crystal, symmetry, case, theory, remark, result, measured
Sb2Se3, Pnma, -0.5% strain applied along the [001] axis, PBE+D3(BJ), -, calculated smallest direct gap 0.804 eV, unstrained Sb2Se3 (Pnma): smallest direct gap 1.22 eV
Ta3CN2, Amm2, +0.75% strain applied along the [010] axis, GGA-PBEsol, -, calculated band gap 0.00 eV, -
rock-salt InN, Fm-3m, -, DFT-LDA, -, volume 12.1 Å³ per atom, InN (P63mc): volume 15.39 Å³/atom (diffraction)
Cs4Si3Se3, Fmm2, -, r2SCAN meta-GGA, -, density of states within about 0.2 eV of the Fermi level 0.265 states/eV per atom, -
ordered InSb0.25P0.75, P-43m, -, PET-OMat-S (machine-learned potential), -, lowest optical phonon at the zone centre (negative if imaginary) 55.76 cm⁻¹, -
ordered Zr0.75Ti0.25N, R-3m, -, MACE-MPA-0 (machine-learned potential), -, energy of formation -1.72 eV per atom, -
ordered MgS0.5Se0.5, R-3m, -, HSE06 hybrid DFT, -, calculated smallest direct gap 3.722 eV, -
ordered AlSb0.25As0.75, Pmm2, -, GGA-PBEsol, -, shear modulus (Hill average) 36.12 GPa; Young's modulus (Hill average) 91.75 GPa; Poisson's ratio (Hill average) 0.270; Vickers hardness (empirical estimate) 5.455 GPa; longitudinal speed of sound in a polycrystal 5.447 km/s, -
strontium cadmium tungsten oxide Sr2CdWO6, Imm2, -, GGA-PBEsol, -, volume 13.9 Å³ per atom, -
chromium manganese sulfide Cr3MnS4, P2/m, -, PET-OMat-S (machine-learned potential), not the ground state, energy of formation -0.51 eV per atom, -
Ru9Rh, P-6m2, -, PET-OMat-S (machine-learned potential), without LO-TO splitting, top optical phonon 253 cm⁻¹, -
PbSn, R-3m, started as CuPt type, GGA-PBEsol, -, density of states within about 0.2 eV of the Fermi level 0.519 states/eV per atom; energy relative to the P4/mmm structure -115.3 meV/atom, -
lithium copper tungsten oxide Li2CuW2O8, P-1, "+3% [100] uniaxial strain, lateral dimensions fixed", GGA-PBE, -, mean electron mass 1.30 electron masses, -
ordered CoGe0.4Si0.6, P4/mmm, 6 GPa, r2SCAN meta-GGA, -, net moment 0.38 μB per atom, -
ordered W0.5Mo0.5O3, Cmmm, -, r2SCAN meta-GGA, -, lattice constant a 7.393 Å; lattice constant b 12.81 Å; lattice constant c 7.602 Å; density 5.201 g/cm³; mean distance to the nearest neighbour 1.900 Å, -
copper indium scandium oxide Cu2InScO4, P-31m, -, GGA-PBEsol, -, energy of formation -1.74 eV per atom, -
ordered TiSi0.5Ge1.5, C222, -2% isotropic strain within the (001) plane, MACE-MPA-0 (machine-learned potential), -, volume 15.1 Å³ per atom, -
Zn6MnO8, Fm-3m, -, r2SCAN meta-GGA, without LO-TO splitting, top optical phonon 598 cm⁻¹, -
potassium lithium niobium chloride KLiNbCl6, F-43m, -, GGA-PBEsol, -, density of states within about 0.2 eV of the Fermi level 0.776 states/eV per atom, -
scandium bismuth iron oxide ScBi2FeO6, R3, +1.2% strain applied along the [0001] axis, PBEsol+U, -, largest spin moment on one atom 4.183 μB, -
AlBN2, P-3m1, at 4.5 GPa, PBE+D3(BJ), -, mean electron mass 0.58 electron masses, -
hafnium zirconium titanium oxide HfZrTi2O8, Cmm2, -0.5% strain applied along the [100] axis, r2SCAN meta-GGA, -, calculated smallest direct gap 2.838 eV, -
ordered Sb2S1.5Te1.5, C2/m, 3 GPa, r²SCAN+rVV10, -, calculated band gap 0.00 eV, -
ordered Si0.5Ge0.5, P-3m1, -, GFN1-xTB (tight binding), -, volume 23.1 Å³ per atom, -